Simulation summary

formula & symmetry & theory & average volume per atom [A^3/atom] & measured \\
\hline
KIO3 & Pmn21 & GGA-PBEsol & 17.1 & KIO3 (P1): volume = 17.76 Å³/atom (diffraction) \\
ZrAl2O5 & Cmcm & r²SCAN+D3(BJ) & 11.1 & - \\